AM05 run on ordered Ga0.25Al0.75P0.75Sb0.25 (space group Pmm2) finished: enthalpy of formation = -0.34 eV atom⁻¹
GGA-PBEsol run on Ni5Pt (space group P-6m2), +1.5% (0001) biaxial strain, out-of-plane dimension fixed finished: calculated electronic band gap = 0.00 eV
HSE run on AgCu8 (space group I4/mmm), ε_biax = +1.6% in the (001) plane (remark: doubtful: the k-mesh, or the interpolation on it, may be too coarse) finished: DOS within ~0.2 eV of E_F = 0.237 states/eV per atom
SevenNet-l3i5+D3(BJ) (machine-learned potential) run on AuLiO2 (space group C2/m) finished: V/N = 11.4 Å³/atom
SOGGA run on BaSF (space group C2/m) finished: V/N = 21.6 Å³/atom [lab value: volume 22.68 Å³/atom (293 K, diffraction)]
GAM run on AgAuHfZr (space group P4mm) finished: ρλ perpendicular to the c-axis = 13.07 10⁻¹⁶ Ω m², ρ_0 × λ (∥ c) = 19.01 10⁻¹⁶ Ω m²
MS-PBEl run on AlFeGe (space group P4/nmm), +4.5% shear deformation between [110] and [001] finished: DOS within ~0.2 eV of E_F = 0.525 states/eV per atom, energy difference ΔE with respect to the unstrained lattice = 3.247 meV per atom, shear stress τ = 2.398 GPa
HSE run on CrH5K2 (space group P4/mmm) finished: magnetic moment = 0.00 μ_B/atom
r²SCAN run on CoMo4Nb (space group Cmm2), ε_biax = +2.4% in the (001) plane (remark: without LO-TO splitting) finished: highest phonon wavenumber at q = 0 (without LO–TO splitting) = 270 1/cm
GGA-PBEsol run on Cd2HgS3 (space group P63mc) finished: wavenumber of the lowest-lying optical phonon at the Brillouin zone centre (negative if imaginary) = 19.69 1/cm
AK13 run on In2MgSe6Zn2 (space group P1) finished: calculated electronic band gap = 2.14 eV
HSE run on Fr2Mn2BrCl5 (space group Amm2) (remark: not the ground state) finished: wavenumber of the lowest-lying optical phonon at the Brillouin zone centre (negative if imaginary) = 20.04 1/cm
r²SCAN run on Pt3Al (space group R-3m) finished: DOS within ~0.4 eV of E_F = 0.571 states/eV per atom
r2SCAN+rVV10 run on HfTe2 (space group P63mc), constrained to the TiTe2 lattice finished: wavenumber of the lowest-lying optical phonon at the Brillouin zone centre (negative if imaginary) = 23.24 1/cm
N12 run on Sn6Si3Ge (space group R3m), at 6 GPa finished: V/N = 26.1 Å³/atom
r²SCAN run on NiAg7 (space group Fm-3m) finished: V/N = 16.4 Å³/atom
PET-OMAD-S (machine-learned potential) run on AgCu2Mo (space group Pmm2) (remark: without LO-TO splitting) finished: highest phonon wavenumber at q = 0 (without LO–TO splitting) = 235 1/cm
SG4 run on CaGeF6 (space group Fm-3m), at 4 GPa finished: wavenumber of the lowest-lying optical phonon at the Brillouin zone centre (negative if imaginary) = -74.43 1/cm, average ε_∞ = 1.917, directionally averaged long-wavelength refractive index = 1.385, birefringence Δn (n_e − n_o) = 0.000
GGA-PBEsol run on ordered ScTe0.5S0.5 (space group R-3m) finished: enthalpy of formation = -1.62 eV atom⁻¹
GGA-PBEsol run on PdNi2AgCu2 (space group Cmmm) finished: wavenumber of the lowest-lying optical phonon at the Brillouin zone centre (negative if imaginary) = -67.13 1/cm
HSE run on CNaO3 (space group R-3c) finished: wavenumber of the lowest-lying optical phonon at the Brillouin zone centre (negative if imaginary) = 96.74 1/cm
SCAN run on ordered Mg0.25Hg0.75O (space group P-43m) finished: DOS within ~0.2 eV of E_F = 0.204 states/eV per atom
HSE run on ordered GeS0.5Se0.5 (space group I41/amd), under 2 GPa pressure (remark: without LO-TO splitting) finished: highest phonon wavenumber at q = 0 (without LO–TO splitting) = 199 1/cm
GGA-PBEsol run on F6MgTi (space group Fm-3m) (remark: without LO-TO splitting) finished: highest phonon wavenumber at q = 0 (without LO–TO splitting) = 671 1/cm